Simulation summary

LaRh (P21/m) by r²SCAN -> a 3.967 Å, unit-cell parameter b 4.142 Å, length of lattice vector c 6.080 Å, calculated density 8.503 g cm⁻³, average nearest-neighbor distance 2.912 Å, average bond length from La to its 7 closest atoms 3.056 Å
AlFeLa2O6 (I4/m), +3% biaxial strain in the (001) plane by HSE06 (remark: not the ground state) -> a 5.593 Å, length of lattice vector c 7.597 Å, calculated density 6.381 g cm⁻³, average nearest-neighbor distance 2.032 Å, minimum distance from Fe to its nearest neighbors 1.943 Å, longest Fe bond length in the first coordination shell 2.066 Å
Sc3Se2S (Immm), +2% uniaxial strain along [001] by r²SCAN -> a 3.767 Å, unit-cell parameter b 5.329 Å, length of lattice vector c 11.77 Å, calculated density 4.569 g cm⁻³, average nearest-neighbor distance 2.607 Å, minimum distance from Se to its nearest neighbors 2.683 Å
Ru3Si4W (R3) by r²SCAN -> a 6.701 Å, length of lattice vector c 8.228 Å, calculated density 9.333 g cm⁻³, average nearest-neighbor distance 2.391 Å, minimum distance from W to its nearest neighbors 2.454 Å, longest W bond length in the first coordination shell 2.892 Å
Al3AsP2 (I-4m2), +1% biaxial strain in the (001) plane by r²SCAN -> a 3.957 Å, length of lattice vector c 16.45 Å, calculated density 2.809 g cm⁻³, average nearest-neighbor distance 2.398 Å, minimum distance from As to its nearest neighbors 2.444 Å, longest As bond length in the first coordination shell 2.444 Å
CuGeLaZn2 (Fmm2) by PBEsol -> a 5.904 Å, unit-cell parameter b 5.917 Å, length of lattice vector c 10.43 Å, calculated density 7.397 g cm⁻³, average nearest-neighbor distance 2.565 Å, average bond length from Cu to its 5 closest atoms 2.442 Å
AgNb5 (Cmmm), +1.5% uniaxial strain along [100] by r²SCAN -> a 4.758 Å, unit-cell parameter b 13.49 Å, length of lattice vector c 3.355 Å, calculated density 8.830 g cm⁻³, average nearest-neighbor distance 2.783 Å, minimum distance from Nb to its nearest neighbors 2.761 Å
ordered Sn0.5Ge0.5S0.5Te0.5 (Pm), -1% biaxial strain in the (100) plane by PBEsol -> a 4.590 Å, unit-cell parameter b 4.025 Å, length of lattice vector c 5.789 Å, calculated density 5.452 g cm⁻³, average nearest-neighbor distance 2.673 Å, minimum distance from Sn to its nearest neighbors 2.729 Å
ordered Sn0.5Ge0.5S0.25Se0.75 (R3m), -0.75% uniaxial strain along [11-20] by r²SCAN -> a 4.017 Å, length of lattice vector c 43.75 Å, calculated density 5.336 g cm⁻³, average nearest-neighbor distance 2.695 Å, minimum distance from Sn to its nearest neighbors 2.692 Å, longest Sn bond length in the first coordination shell 3.349 Å
GaAlP2 (C2/m), at 1 GPa by r²SCAN -> a 13.04 Å, unit-cell parameter b 3.837 Å, length of lattice vector c 6.643 Å, calculated density 3.216 g cm⁻³, average nearest-neighbor distance 2.292 Å, minimum distance from Ga to its nearest neighbors 2.379 Å
CdMgSe3Zn (Imm2) by r²SCAN -> a 4.167 Å, unit-cell parameter b 4.173 Å, length of lattice vector c 17.85 Å, calculated density 4.697 g cm⁻³, average nearest-neighbor distance 2.534 Å, average bond length from Se to its 4 closest atoms 2.563 Å
CdPb5S5Se (P3m1), -1% uniaxial strain along [0001] by HSE06 -> a 4.199 Å, length of lattice vector c 20.29 Å, calculated density 7.437 g cm⁻³, average nearest-neighbor distance 2.931 Å, minimum distance from S to its nearest neighbors 2.801 Å, longest S bond length in the first coordination shell 2.990 Å
aluminum niobate (AlNbO4) (Pnc2), +1.6% uniaxial strain along [100] by HSE06 -> a 4.885 Å, unit-cell parameter b 4.558 Å, length of lattice vector c 5.444 Å, calculated density 5.037 g cm⁻³, average nearest-neighbor distance 1.893 Å, minimum distance from Al to its nearest neighbors 1.858 Å
Ge5S2SnTe4 (Cm), +1% uniaxial strain along [100] by r²SCAN -> a 19.12 Å, unit-cell parameter b 4.102 Å, length of lattice vector c 8.765 Å, calculated density 5.408 g cm⁻³, average nearest-neighbor distance 2.686 Å, minimum distance from Te to its nearest neighbors 2.761 Å
ordered Mg0.2Zn0.8Se (I-4) by r²SCAN -> a 9.045 Å, length of lattice vector c 5.726 Å, calculated density 4.826 g cm⁻³, average nearest-neighbor distance 2.466 Å
rhombohedral boron nitride, at 3 GPa by r²SCAN+rVV10 -> a 2.496 Å, length of lattice vector c 9.170 Å, calculated density 2.499 g cm⁻³, average nearest-neighbor distance 1.441 Å, minimum distance from N to its nearest neighbors 1.441 Å, longest N bond length in the first coordination shell 1.441 Å [measured: BN (r-BN, R3m) at ambient pressure: a = 2.504, c = 10 Å (298 K, X-ray structural analysis); BN (rhombohedral, R3m) at ambient pressure: density = 2.25 g/cm³]
CaThF6 (Fm-3m) by r²SCAN -> a 8.982 Å, calculated density 3.539 g cm⁻³, average nearest-neighbor distance 2.240 Å
vanadium aluminum carbide MAX phase, +1.5% uniaxial strain along [1-100] by r²SCAN -> a 2.917 Å, length of lattice vector c 13.06 Å, calculated density 4.902 g cm⁻³, average nearest-neighbor distance 2.189 Å, minimum distance from C to its nearest neighbors 2.009 Å, longest C bond length in the first coordination shell 2.023 Å [measured: unstrained V2AlC (MAX phase, P63/mmc): density = 4.87 g/cm³ (single crystal, theoretical density from lattice constants); unstrained V2AlC (P63/mmc): a = 2.91, c = 13.14 Å (powder, XRD)]
AcAg2BS4 (I222) by r²SCAN -> a 6.584 Å, unit-cell parameter b 6.594 Å, length of lattice vector c 7.432 Å, calculated density 5.989 g cm⁻³, average nearest-neighbor distance 2.232 Å, mean nearest-neighbour (NN) separation for sulfur 1.937 Å
Br3CsIn (Imm2), -4.5% biaxial strain in the (001) plane by r²SCAN -> a 8.907 Å, unit-cell parameter b 14.12 Å, length of lattice vector c 6.681 Å, calculated density 3.853 g cm⁻³, average nearest-neighbor distance 2.770 Å, minimum distance from Cs to its nearest neighbors 3.547 Å
ordered Cd0.6Hg0.4S (R3m), -1% uniaxial strain along [0001] by HSE06 -> a 4.186 Å, length of lattice vector c 50.56 Å, calculated density 5.836 g cm⁻³, average nearest-neighbor distance 2.549 Å, minimum distance from Hg to its nearest neighbors 2.556 Å, longest Hg bond length in the first coordination shell 2.561 Å
barium cyanamide (BaCN2) (C2/m) by PBEsol -> a 7.366 Å, unit-cell parameter b 4.253 Å, length of lattice vector c 5.645 Å, calculated density 3.702 g cm⁻³, average nearest-neighbor distance 1.624 Å, average bond length from Ba to its 6 closest atoms 2.778 Å [measured: BaCN2 (orthorhombic, Pn21a or Pnma): density = 3.11 g/cm³ (single crystal, X-ray density, X-ray diffraction)]
half-Heusler CoSnV by r²SCAN -> a 5.764 Å, calculated density 7.929 g cm⁻³, average nearest-neighbor distance 2.496 Å
La2SeO5 (Aem2) by r²SCAN -> a 11.24 Å, unit-cell parameter b 16.71 Å, length of lattice vector c 5.720 Å, calculated density 5.401 g cm⁻³, average nearest-neighbor distance 1.984 Å, minimum distance from O to its nearest neighbors 1.690 Å
S4SnTi (P3m1) by r²SCAN+D3(BJ) -> a 3.544 Å, length of lattice vector c 11.75 Å, calculated density 3.830 g cm⁻³, average nearest-neighbor distance 2.493 Å, minimum distance from S to its nearest neighbors 2.448 Å, longest S bond length in the first coordination shell 2.538 Å
NTi6 (P-31m) by r²SCAN -> a 5.115 Å, length of lattice vector c 4.752 Å, calculated density 4.646 g cm⁻³, average nearest-neighbor distance 2.075 Å, minimum distance from Ti to its nearest neighbors 2.075 Å, longest Ti bond length in the first coordination shell 2.075 Å
HfPd (Pmma) by r²SCAN (remark: doubtful) -> a 4.540 Å, unit-cell parameter b 3.187 Å
Ag2BaS4Sn (I222), -1.2% uniaxial strain along [010] by HSE06 -> a 6.878 Å, unit-cell parameter b 7.181 Å, length of lattice vector c 8.264 Å, calculated density 4.882 g cm⁻³, average nearest-neighbor distance 2.533 Å, minimum distance from Sn to its nearest neighbors 2.396 Å [measured: Ag2BaS4Sn (I222): a = 6.885, b = 7.122, c = 8.136 Å (single crystal, single-crystal X-ray diffraction, on the paper's own axes); unstrained Ag2BaS4Sn (orthorhombic, I222): density = 5.022 g/cm³ (X-ray density)]
Mg2O3Zn (P3m1), at 3 GPa by r²SCAN -> a 3.248 Å, length of lattice vector c 15.16 Å, calculated density 3.883 g cm⁻³, average nearest-neighbor distance 1.956 Å, minimum distance from Mg to its nearest neighbors 1.945 Å, longest Mg bond length in the first coordination shell 1.973 Å
MgY2GeO6 (R-3) by HSE06 -> a 5.419 Å, length of lattice vector c 12.90 Å, calculated density 5.629 g cm⁻³, average nearest-neighbor distance 1.966 Å
ordered AlP0.2Sb0.8 (I-4) by r²SCAN -> a 9.535 Å, length of lattice vector c 6.036 Å, calculated density 3.952 g cm⁻³, average nearest-neighbor distance 2.531 Å, minimum distance from Al to its nearest neighbors 2.404 Å, longest Al bond length in the first coordination shell 2.679 Å
ordered CdIn1.5Ga0.5O4 (R-3m) by r²SCAN -> a 6.453 Å, length of lattice vector c 15.43 Å, calculated density 6.867 g cm⁻³, average nearest-neighbor distance 2.097 Å